| Compound | Space group | System | Method | Remark | Result | expt. |
|---|---|---|---|---|---|---|
| In₃Al₂P₅ (11-20) surface | R3m | 8.2 Å thick film | PET-OMAD-S (machine-learned potential) | - | surface formation energy 0.77 J/m² | - |
| LuNbO₄ (lutetium niobate) | P2/c | (001) facet, 10.4 Å thick film | PBEsol | - | electron affinity (EA) 3.94 eV | - |
| YGaAl₄N₆ | Cm | neutral Nᵢ defect, 36-site supercell | PBEsol | - | net magnetic moment of the simulation cell (spin only) 1 μ_B; largest local magnetic moment (spin contribution) 0.358 μ_B | - |
| AlInN₂ | P4/mmm | - | PBE+D3 | - | ΔE_mix vs. Fm-3m AlN and Fm-3m InN 303.4 meV/atom | - |
| columbite titanium dioxide (100) surface | - | 6.8 Å thick film | MACE-MPA-0 (machine-learned potential) | - | surface formation energy 0.99 J/m² | TiO2 (rutile, P42/mnm): mean surface energy = 2.2 J/m² (anhydrous surface) |
| TiTe₂ (titanium ditelluride) | R3m | isolated sheet, 2-layer-thick film | PBE+SOC | doubtful | E_vac − EF 5.22 eV | TiTe2 (1T-CdI2 type, P-3m1): work function = 5.5 eV ((001) face, very-low-energy electron diffraction) |
| corundum-type In2O3 | R-3c | Ce substituting for In, 1 in 12 | PET-OMat-S (machine-learned potential) | - | energy of substitution -4.40 eV | - |
| TiNbB₂ | Amm2 | Zr_Nb defect, 1 out of 7 | BLYP | - | electronic DOS in a window of about ±0.4 eV centered on the Fermi energy 0.474 states/eV per atom | - |
| Cd₂HgZn₂S₅ (11-20) surface | R3m | 6.1 Å thick film | PBE | - | surface formation energy 0.31 J/m² | - |
| NaMgAs (001) surface | P4/nmm | 14.4 Å thick film | MACE-MPA-0 (machine-learned potential) | - | surface formation energy 0.27 J/m² | - |
| 3R-molybdenum diselenide | - | Cl_Se defect (site 1 of 2), 4.17% Cl-doped, under -0.75% (0001) epitaxial strain | PBE+D3(BJ) | - | lattice parameter along the a axis 3.259 angstrom; lattice parameter c 19.06 angstrom; mean dopant–neighbour distance over the 3 closest atoms 2.471 angstrom; change in average atomic volume -0.106 % | - |
| Ga₃Al₂InN₆ | P31m | - | PBE+D3(BJ) | - | ΔE_mix vs. P3m1 GaAlN₂ and P3m1 GaInN₂ -23.22 meV/atom | - |
| δ′-dititanium nitride (001) surface | I4₁/amd | 8.8 Å thick film | r2SCAN | - | surface formation energy 2.05 J/m² | - |
| ZrSnS₄ | P2/m | Te_S defect (next to 1 Sn and 2 Zr), 1 out of 16 | PBE+D3(BJ) | - | energy of substitution 1.05 eV | - |
| Nb₂CN | Pmmn | - | r2SCAN+rVV10 | - | electronic DOS in a window of about ±0.2 eV centered on the Fermi energy 0.396 states/eV per atom | - |
| WMoN₂ | P3m1 | - | LDA | - | electronic DOS in a window of about ±0.4 eV centered on the Fermi energy 0.412 states/eV per atom | - |
| RhPt | P4/mmm | (101) surface, 20.3 Å film | LDA | - | electronic DOS in a window of about ±0.2 eV centered on the Fermi energy 1.887 states/eV per atom | - |
| Ga₂AlAs₃ (010) surface | Imm2 | 12.1 Å thick film | LDA | - | calculated Eg (direct) 1.335 eV | - |
| Ga3Al3NP5 | Cm | - | PBE | - | calculated ε(lowest unoccupied) − ε(highest occupied) 0.098 eV | - |
| NiCu (110) surface | C2/m | 9.6 Å thick film | PBE | - | E_vac − EF 4.43 eV | - |
| cuprite cuprous oxide (111) surface | - | 12.2 Å thick film | MACE-MPA-0 (machine-learned potential) | - | surface formation energy 0.78 J/m² | - |
| MgPb (110) surface | P4/mmm | 10.4 Å thick film | PBEsol | - | electronic DOS in a window of about ±0.2 eV centered on the Fermi energy 0.486 states/eV per atom | - |
| WMoS₄ | - | Cl_S defect (next to 1 Mo and 2 W) in a sheet, 1 out of 24 | PBEsol | - | lattice parameter along the a axis 3.150 angstrom; lattice constant b 5.454 angstrom; vertical distance between the top and bottom atoms 3.209 angstrom; mean dopant–neighbour distance over the 3 closest atoms 2.475 angstrom; areal strain based on area per atom 0.333 % | - |
| IrRhNiAl₃ | P4mm | - | PBE | - | electronic DOS in a window of about ±0.2 eV centered on the Fermi energy 0.438 states/eV per atom; GH 79.33 GPa; modulus of elasticity (Hill average) 209.3 GPa; elastic tensor component C11 285.0 GPa; elastic tensor component C12 131.7 GPa; elastic tensor component C13 171.8 GPa | - |
| Li₃AgCl₃Br (100) surface | I4mm | 10.3 Å thick film | PBEsol | - | valence band maximum below the vacuum level 5.91 eV | - |
| LiCuBi2O6 | R32 | - | PBE | - | cell volume per atom 13.1 Å^3/atom | - |
| Sc₃GaN₄ | R-3m | Ge_Ga defect, 1 out of 4 | LDA | doubtful: it includes the strain energy of another functional's geometry | energy of substitution 0.71 eV | - |
| Al₂NP | R3m | - | PBE | - | lattice parameter along the a axis 3.486 angstrom; lattice parameter c 17.50 angstrom | - |
| Sr₄MgZnN₄ (100) surface | Cmmm | 5.4 Å thick film | PBEsol | - | electron affinity (EA) 2.72 eV | - |
| NiNbO₄ (001) surface | P2/c | 9.9 Å thick film | r2SCAN+rVV10 | - | largest local magnetic moment (spin contribution) 0.849 μ_B | - |
| Ge₄SSe₂Te | Pm | Bi_Te defect, 1 out of 4 | r2SCAN+rVV10 | - | calculated maximum bandgap in the neighbourhood of the Fermi energy 0.331 eV; calculated ε(lowest unoccupied) − ε(highest occupied) 0.000 eV | - |
| TiSiGe (100) surface | C2/m | 20.6 Å thick film | LDA | doubtful: it includes the strain energy of another functional's geometry | surface formation energy 1.71 J/m² | - |